1. anatase polymorph of TiO₂ doped substitutionally with 1 Dy (for Ti) and interstitially with 1 H per 8 formula units, lowest-energy configuration found, zero stress, space group P1, axes of the ideal anatase cell with a ≤ b: r2SCAN+rVV10 (remark: not checked against measurements) unit cell parameter a 3.768 angstrom, b 3.801 angstrom, c-axis length 10.090 angstrom, V/f.u. 36.12 Å³, maximum lattice angle deviation from 90° 0.8 deg
2. polar orthorhombic (Pca21) Hf0.5Zr0.5O2 with La on 6.25% of the cation sites and compensating vacancies on 1.56% of the O sites, (111) film at -1% biaxial strain, one quasi-random Hf15Zr15La2O63 cell: DFT-PBEsol (remark: not checked against measurements) a lattice parameter 5.244 angstrom, lattice parameter b 5.045 angstrom, unit-cell parameter c 5.095 angstrom
3. Sn-substituted wurtzite ZnO (cation-site fraction 4.17%) with compensating cation vacancies (cation-site fraction 4.17%), stress-free, Zn₄₄Sn₂O₄₈ SQS supercell, one configuration: r2SCAN+rVV10 (remark: not checked against measurements) a lattice parameter 3.256 angstrom, unit-cell parameter c 5.114 angstrom
4. layered hexagonal (held flat) Al0.75Sc0.25N with Be on 18.8% of the cation sites and compensating vacancies on 6.25% of the N sites, stress-free, one quasi-random Al27Sc12Be9N45 cell: DFT-PBEsol (remark: not checked against measurements) a lattice parameter 3.371 angstrom, unit-cell parameter c 4.213 angstrom
5. rock-salt MgO with 1 Be for Mg in 16 formula units, (001) film at -1% biaxial strain, space group Cm, pseudocubic axes a ≤ b: DFT-PBEsol (remark: not checked against measurements) unit cell parameter a 4.155 angstrom, b 4.155 angstrom, c-axis length 4.224 angstrom, V/f.u. 18.23 Å³, maximum lattice angle deviation from 90° 0.2 deg
6. Gd–Ge co-doped polar o-phase ZrO₂ (Pca2_1) with Gd on 6.25% and Ge on 3.12% of cation sites, compensated by vacancies on 1.56% of O sites, stress-free, Zr₂₉Gd₂GeO₆₃ SQS supercell, one configuration: DFT-HSE06 (remark: not checked against measurements) a lattice parameter 5.275 angstrom, lattice parameter b 5.082 angstrom, unit-cell parameter c 5.111 angstrom
7. YPt2Sn (P63/mmc): DFT-r2SCAN unit-cell parameter a 4.526 angstrom, c-axis length 9.091 angstrom
8. wurtzite Al0.75Sc0.25N with Zn on 8.33% of the cation sites and Ti on 8.33% of the cation sites, stress-free, one quasi-random Al28Sc12Ti4Zn4N48 cell: r2SCAN+rVV10 (remark: not checked against measurements) a lattice parameter 3.256 angstrom, unit-cell parameter c 5.004 angstrom
9. In-doped wurtzite GaN with In on 8.33% of cation sites, (0001) film, +1% epitaxial strain, one Ga₄₄In₄N₄₈ SQS supercell: DFT (LDA) (remark: not checked against measurements) a lattice parameter 3.214 angstrom, unit-cell parameter c 5.156 angstrom
10. As2 Cu2 Sr1 (I4/mmm): DFT-r2SCAN unit-cell parameter a 4.173 angstrom, c-axis length 10.897 angstrom; vs measured: a = 4.272, c = 10.2 Å (ThCr2Si2-type tetragonal, 300 K, powder XRD)
11. polar orthorhombic (space group No. 29) HfO₂ with La on 6.25% of cation sites, compensating V_O on 1.56% and uncompensated V_O on 3.12% of O sites, stress-free, Hf₃₀La₂O₆₁ SQS supercell, one configuration: r2SCAN+rVV10 (remark: not checked against measurements) a lattice parameter 5.252 angstrom, lattice parameter b 5.032 angstrom, unit-cell parameter c 5.077 angstrom
12. cubic zinc-blende GaN with Hf substituted on 6.25% of the cation sites and 2.08% of the cation sites left vacant for charge compensation, stress-free, Ga₄₄Hf₃N₄₈ SQS supercell, one configuration: r2SCAN+rVV10 (remark: not checked against measurements) a lattice parameter 4.519 angstrom